First-principles data

With LDA (VWN), we obtain for CoIr3 [#123] an electronic DOS in a window of about ±0.4 eV centered on the Fermi energy of 1.363 states/eV per atom and a maximum spin magnetic moment on a single atom of 0.570 μB.
As measured, AgTlI2 (I4/mcm) at ambient pressure has a volume of 33.30 Å³/atom (diffraction). With PET-OMat-S (machine-learned potential), we obtain for AgTlI2 [#140] (pressurized to 1 GPa) a cell volume per atom of 34 Å³/atom.
When RbTaO3 (C2/m) is measured, the volume is 16.53 Å³/atom (diffraction). Calculations on RbTaO3 [#221] with PET-OMat-S (machine-learned potential) yield a cell volume per atom of 13 Å³/atom.
Experimentally, unstrained AgAlO2 (P63/mmc) has a volume of 11.09 Å³/atom (diffraction). With AM05, we obtain for 2H-AgAlO2 (uniaxial [1-100] strain of +2.25%) a cell volume per atom of 11 Å³/atom.
With BLYP, we obtain for LuIrF6 [#148] an elastic stiffness coefficient c33 of 59.84 GPa, an elastic stiffness coefficient c44 of 40.57 GPa, a ν (Hill average) of 0.183, a longitudinal sound speed in the polycrystalline material of 2.936 km/s, a transverse wave speed cT in a polycrystalline solid of 1.828 km/s and a Debye temperature from elastic constants of 239.4 K.
With PET-OMat-S (machine-learned potential), we obtain for ordered Mg0.25Hg0.25Zn0.5Se [#115] (ε_biax = -3% in the (001) plane) a cell volume per atom of 25 Å³/atom.
Calculations on TaVC2 [P4/mmm] with DFT-HSE06 yield a theoretical bandgap energy of 0.0 eV.
With vdW-DF-C09, we obtain for Ti3Te4 [#166] an electronic DOS in a window of about ±0.2 eV centered on the Fermi energy of 1.200 states/eV per atom, a spin polarization near EF of 74.32 % and a maximum spin magnetic moment on a single atom of 1.403 μB.
Calculations on BaAuSi3 [#107] with DFT-r2SCAN yield an enthalpy of formation of -0.4 eV atom⁻¹.
With DFT-HSE06, we obtain for NbCo2Cu [Fm-3m] (+0.75% biaxial strain in the (001) plane) a cell volume per atom of 12 Å³/atom.
Calculations on RbSnS2F [P21/m] with DFT-PBEsol yield a modulus of rigidity (Hill average) of 14.79 GPa, a polycrystalline Young's modulus (Hill) of 37.46 GPa, a ν (Hill average) of 0.267, a longitudinal sound speed in the polycrystalline material of 3.388 km/s and a transverse wave speed cT in a polycrystalline solid of 1.911 km/s.
With DFT-r2SCAN, we obtain for CaI2 [P42/mnm] a theoretical minimum direct energy gap of 3.816 eV.
With DFT-HSE06, we obtain for Hf2Nb2CN3 [#164] a lowest zone-centre optic mode frequency (negative when imaginary) of 98.49 cm⁻¹.
Calculations on NaInSe2 [#164] (ε_biax = -3% in the (0001) plane) with DFT-r2SCAN yield a lowest zone-centre optic mode frequency (negative when imaginary) of 110.0 cm⁻¹, a mean high-frequency relative permittivity of 6.492 and a long-wavelength index of refraction (isotropic average) of 2.548.
Calculations on Ag2SnSTe2 [#36] with DFT-PBEsol yield a bulk elastic modulus of 48 GPa.
Calculations on Ge4SiC3 [#156] with OFR2 yield a cell volume per atom of 14 Å³/atom.
Calculations on Ti3MoN2 [Imm2] with DFT-PBEsol yield a cell volume per atom of 12 Å³/atom.
With LAK, we obtain for Sc2Ru3Pt [R-3m] (remark: doubtful: it includes the strain energy of another functional's geometry) an enthalpy of formation of -0.6 eV atom⁻¹.
With DFT-PBEsol, we obtain for MoRuGe [P-6m2] an elastic stiffness coefficient c13 of 95.51 GPa, an elastic stiffness coefficient c33 of 491.1 GPa, an elastic stiffness coefficient c44 of 76.41 GPa, a Drude plasma energy ħω_p averaged over directions of 4.880 eV, an ωp (basal plane) of 4.993 eV and an unscreened plasma frequency along c of 4.647 eV.
Calculations on W4CuAl5 [#123] with PET-OMat-S (machine-learned potential) yield a cell volume per atom of 15 Å³/atom.
Calculations on Co4Ti3Fe [#229] with PBEsol+SOC yield a magnetic moment of 0.7 μ_B/atom.
Calculations on TiMo [#227] with DFT-r2SCAN yield a mass density of 7.514 g/cm³, a ⟨dNN⟩ of 2.743 angstrom, an a of 6.335 angstrom and an average distance from the Ti site to its 8 nearest neighbors of 2.743 angstrom.
With MS-PBEl, we obtain for NbZn2 [#191] a theoretical bandgap energy of 0.0 eV.
Calculations on Pb3PO4F3 [P1] with DSH yield a theoretical bandgap energy of 6.7 eV.